Computed values

We ran PBE on LiZrS2 (space group R3m) and found that its volume is 18.3 Å³ per atom. We ran PBE on Sn3Ge5 (space group P3m1) and found that its volume is 28.4 Å³ per atom. When AuSn₂Sb₂ (space group Aea2) (-2% (001) biaxial strain) is calculated with PBEsol, the volume is 25.0 Å³ per atom. When In₃P₂As (space group P3m1) is calculated with SCAN, the volume is 26.4 Å³ per atom. We ran MACE-MPA-0 (machine-learned potential) on L12 MnNi₃ (under uniaxial strain of -2% in the [111] direction) and found that its volume is 11.3 Å³ per atom. Measurements on unstrained MnNi3 (Pm-3m) find a volume of 11.60 Å³/atom (diffraction). We ran rev-vdW-DF2 on Ga₂TeSe (space group R3m) (-1.2% (0001) biaxial strain) and found that its volume is 27.4 Å³ per atom. We ran PBE on rhombohedral BaTiO3 (space group R3m) (-1% uniaxial strain along [0001]) and found that its volume is 13.4 Å³ per atom. As measured, unstrained BaTiO3 (R3m) has a volume of 12.83 Å³/atom (diffraction). We ran PBEsol on PbBr2 (space group P42/mnm) (-1% biaxial strain in the (001) plane) and found that its volume is 37.1 Å³ per atom. In the lab, unstrained PbBr2 (Pnma) shows a volume of 30.34 Å³/atom (diffraction). When Sn3Sb4 (space group P63/m) (at 3 GPa) is calculated with PBEsol, the volume is 25.1 Å³ per atom. We ran rVV10 on Sn3MgO4 (space group P4mm) and found that its volume is 18.3 Å³ per atom. When MoWB₈ (space group C2/m) is calculated with PET-MAD-S 1.6 (machine-learned potential), the volume is 8.4 Å³ per atom. We ran PBE+D3(BJ) on W₃NbS₇Se (space group P3m1) and found that its volume is 18.0 Å³ per atom.